DFT results

When β-silicon nitride is calculated with PBE, the cell length a is 7.664 angstrom, the lattice constant c is 2.926 angstrom, the density is 3.130 g cm⁻³, the mean NN distance is 1.745 angstrom and the average distance d_avg from Si to the 4 nearest atoms is 1.747 angstrom. As measured, it has a = 7.61, c = 2.91 Å (β) and a density of 3190 kg/m³ (β, theoretical pore-free density). We ran PBEsol on a chlorine-for-oxygen substitution (ClO) (site 2 of 6) in SnSiO4 [P2] (doped with 4.17% chlorine) and found that its cell length a is 5.876 angstrom, its unit-cell parameter b is 5.279 angstrom, its lattice constant c is 8.571 angstrom, its avg. dopant–NN distance (2 neighbors) is 2.196 angstrom and its change in average atomic volume is 3.963 %. When SnSi3C4 [R3m] is calculated with PBE, the cell length a is 3.225 angstrom, the lattice constant c is 31.79 angstrom, the density is 4.367 g cm⁻³, the mean NN distance is 1.917 angstrom and the average distance d_avg from Sn to the 4 nearest atoms is 2.107 angstrom. When Cd substituting for Cu in SnCuO2 [P4mm] (1 in 8) is calculated with PBE+D3(BJ), the cell length a is 3.855 angstrom, the lattice constant c is 4.198 angstrom, the avg. dopant–NN distance (4 neighbors) is 2.317 angstrom and the change in average atomic volume is 3.524 %. We ran r²SCAN on CdO (cadmium oxide) [P42/mnm] and found that its cell length a is 6.088 angstrom, its lattice constant c is 3.664 angstrom, its density is 6.281 g cm⁻³, its mean NN distance is 2.163 angstrom and its minimum nearest-neighbour distance is 2.163 angstrom. Measurements on CdO (Fm-3m) find a density of 8.238 g/cm³. We ran PBE on full-Heusler NbFe2Al [Fm-3m] and found that its cell length a is 5.919 angstrom. When F substituting for O (site 1 of 3) in GeSi3O8 [C2/m] (6.25% F) is calculated with PBE, the cell length a is 8.676 angstrom, the unit-cell parameter b is 5.554 angstrom, the lattice constant c is 4.367 angstrom, the avg. dopant–NN distance (3 neighbors) is 1.954 angstrom and the change in average atomic volume is 3.787 %. When MnCoPd6 [P4/mmm] is calculated with PBEsol, the cell length a is 3.819 angstrom, the lattice constant c is 7.690 angstrom, the density is 11.14 g cm⁻³, the mean NN distance is 2.689 angstrom and the average distance d_avg from Mn to the 12 nearest atoms is 2.722 angstrom. We ran PBEsol on a phosphorus-for-silicon substitution (PSi) in 2H-silicon carbide (1-in-18 doping, with -0.75% equibiaxial strain parallel to (0001)) and found that its cell length a is 3.052 angstrom, its lattice constant c is 5.040 angstrom, its avg. dopant–NN distance (4 neighbors) is 1.816 angstrom and its change in average atomic volume is -0.309 %. We ran PBE on Li2TaNbO6 [R3] and found that its cell length a is 5.189 angstrom and its lattice constant c is 13.96 angstrom. When Ba2TiNbO6 [P4/mmm] is calculated with PBE, the cell length a is 4.086 angstrom, the lattice constant c is 8.167 angstrom, the density is 6.229 g cm⁻³, the mean NN distance is 2.198 angstrom and the average distance d_avg from Ba to the 12 nearest atoms is 2.889 angstrom. We ran PBE on ZnSnPAs [Pmm2] and found that its cell length a is 4.120 angstrom, its unit-cell parameter b is 4.128 angstrom and its lattice constant c is 5.796 angstrom. When TaNbW2 [P2/m] is calculated with PBEsol, the cell length a is 2.780 angstrom, the unit-cell parameter b is 4.531 angstrom, the lattice constant c is 5.309 angstrom and the angle between the a and c axes of the conventional cell is 99.92 °. We ran PBE on a phosphorus-for-carbon substitution (PC) (next to 1 Si and 3 Ti) in TiSiC2 [P63mc] (on 1 of 16 sublattice sites) and found that its cell length a is 3.252 angstrom, its lattice constant c is 10.68 angstrom, its avg. dopant–NN distance (4 neighbors) is 2.273 angstrom and its change in average atomic volume is 3.444 %. We ran rev-vdW-DF2 on a carbon-for-nitrogen substitution (CN) in BN (boron nitride) [Fmm2] (on 1 of 12 sublattice sites) and found that its cell length a is 2.529 angstrom, its unit-cell parameter b is 6.511 angstrom, its lattice constant c is 4.374 angstrom, its avg. dopant–NN distance (3 neighbors) is 1.514 angstrom and its change in average atomic volume is 0.644 %. We ran PBE on Ti2GaAl [Pmmm] and found that its cell length a is 2.833 angstrom, its unit-cell parameter b is 4.021 angstrom, its lattice constant c is 5.622 angstrom, its density is 4.989 g cm⁻³, its mean NN distance is 2.807 angstrom and its minimum nearest-neighbour distance is 2.802 angstrom. We ran PBEsol on an iridium-for-niobium substitution (IrNb) in rhombohedral perovskite potassium niobate (on 1 of 9 sublattice sites) and found that its cell length a is 5.624 angstrom, its lattice constant c is 6.889 angstrom, its avg. dopant–NN distance (6 neighbors) is 1.957 angstrom and its change in average atomic volume is -2.028 %. We ran PBE on Ga3AlN2As2 [P3m1] and found that its cell length a is 3.625 angstrom and its lattice constant c is 12.13 angstrom. We ran PBEsol on a 2D slab of ZrVS4 and found that its cell length a is 3.407 angstrom, its unit-cell parameter b is 5.919 angstrom, its mean NN distance is 2.403 angstrom, its distance between the outermost atomic planes is 2.978 angstrom and its average distance d_avg from V to the 6 nearest atoms is 2.381 angstrom. We ran PBE on LiScS2 [P3m1] and found that its cell length a is 3.986 angstrom and its lattice constant c is 19.78 angstrom. We ran PBE on α-lead fluoride and found that its cell length a is 6.570 angstrom, its unit-cell parameter b is 3.944 angstrom, its lattice constant c is 7.818 angstrom, its density is 8.039 g cm⁻³, its mean NN distance is 2.439 angstrom and its minimum nearest-neighbour distance is 2.414 angstrom. In experiments on PbF2 (Pnma), a = 6.44, b = 3.899, c = 7.651 Å (diffraction, on the paper's own axes) and the density is 8.37 g/cm³ (α, PbCl2 type, X-ray). When TaNbMo2Al12 [Pmmm] is calculated with PBEsol, the cell length a is 3.794 angstrom, the unit-cell parameter b is 7.640 angstrom and the lattice constant c is 8.410 angstrom. When a phosphorus-for-sulfur substitution (P_S) (next to 3 W) in WVS4 [P-6m2] (on 1 of 16 sublattice sites) is calculated with PBE+D3(BJ), the cell length a is 3.156 angstrom, the lattice constant c is 11.67 angstrom, the avg. dopant–NN distance (3 neighbors) is 2.422 angstrom and the change in average atomic volume is -0.878 %. We ran r²SCAN on a gallium-for-indium substitution (GaIn) (site 4 of 4) in In4P3As [R3m] (on 1 of 16 sublattice sites) and found that its cell length a is 4.191 angstrom, its lattice constant c is 41.07 angstrom, its avg. dopant–NN distance (4 neighbors) is 2.428 angstrom and its change in average atomic volume is -1.410 %.